| Crystal | Symmetry | Case | Theory | Remark | Result | measured |
|---|---|---|---|---|---|---|
| SiTe<sub>2</sub> | - | 2D sheet | PBEsol | - | workfunction 4.8 eV | - |
| Al<sub>8</sub>As<sub>3</sub>P<sub>5</sub> | Pm | - | r²SCAN | doubtful: it includes the strain energy of another functional's geometry | ΔH<sub>f</sub> -0.7 eV per atom | - |
| MgO | F-43m | - | PBE | - | Hill shear modulus 47.20 GPa; aggregate Young's modulus Y (VRH) 124.6 GPa; elastic modulus C<sub>11</sub> 143.3 GPa; elastic modulus C<sub>12</sub> 101.3 GPa; elastic modulus C<sub>44</sub> 80.49 GPa | MgO (Fm-3m): shear modulus 129 GPa (treated as isotropic solid), Young's modulus 310 GPa (ceramic, typical value) |
| BaO<sub>6</sub>Sc<sub>2</sub>Ti | Imm2 | - | HSE06 | - | calculated minimum direct band gap 4.643 eV | - |
| O<sub>5</sub>SiW | I4mm | at 20 GPa | PBEsol | - | cell length a 4.865 angstrom; lattice parameter c 7.796 angstrom; density 5.253 g/cm³; avg. NN distance r<sub>NN</sub> 1.663 angstrom; maximum first-shell bond length around silicon 1.663 angstrom; relative volume change -11.08 % | - |
| Sr2NiTeO6 | I4/m | - | PBE+U | not the ground state | magnetic moment 0.2 Bohr magnetons per atom | - |
| GaScN2 | P-4m2 | on the lattice of GaAlN2 | PBE | - | avg. NN distance r<sub>NN</sub> 1.915 angstrom; average nearest-neighbor distance at the 4-coordinate Sc site 1.987 angstrom | - |
| AgCl<sub>6</sub>Rb<sub>2</sub>Sb | Fm-3m | - | r²SCAN | - | calculated minimum direct band gap 2.665 eV | - |
| cubic BaO<sub>3</sub>Ti | - | uniaxially strained by -3.6% along [110] | rigid-ion Morse (force field) | - | cell volume per atom 13 Å³/atom | unstrained BaO3Ti (Pm-3m): volume 13.61 Å³/atom (diffraction) |
| C<sub>3</sub>Hf<sub>2</sub>Ti | P-3m1 | - | PET-MAD-S 1.6 (machine-learned potential) | - | ΔH<sub>f</sub> -1.1 eV per atom | - |
| Cl<sub>2</sub>NbS<sub>2</sub> | C2/m | uniaxially strained by -0.8% along [100] | r2SCAN+D3(BJ) | - | ΔE vs. the undeformed cell 0.361 meV per atom; applied uniaxial stress (σ > 0 for tension) -0.551 GPa | - |
| CuO<sub>6</sub>Sn<sub>2</sub>Zn | R3 | at 16 GPa | HSE06 | - | magnetic moment 0.1 Bohr magnetons per atom | - |
| GaN<sub>6</sub>Sc<sub>5</sub> | C2/m | +4.5% [001]/[010] shear strain | SevenNet-0 (machine-learned potential) | - | ΔE vs. the undeformed cell 7.226 meV per atom; shear stress τ 4.593 GPa | - |
| CdSe<sub>2</sub>Zn | P-4m2 | - | PBE | - | density 5.247 g/cm³; avg. NN distance r<sub>NN</sub> 2.546 angstrom; cell length a 4.201 angstrom; lattice parameter c 6.021 angstrom; shortest interatomic distance involving Cd 2.668 angstrom | - |
| Cr<sub>2</sub>N<sub>2</sub>TaW | P4mm | - | PET-OMat-S (machine-learned potential) | - | elastic modulus C<sub>44</sub> 110.4 GPa; Poisson's ratio (Hill) 0.293; longitudinal sound speed in the polycrystalline material 6.331 km/s; polycrystalline shear wave velocity 3.428 km/s; θ<sub>D</sub> from the mean sound velocity 512.0 K | - |
| BiGaO<sub>6</sub>Sc<sub>2</sub> | Cm | - | SevenNet-0 (machine-learned potential) | - | ΔH<sub>f</sub> -2.5 eV per atom | - |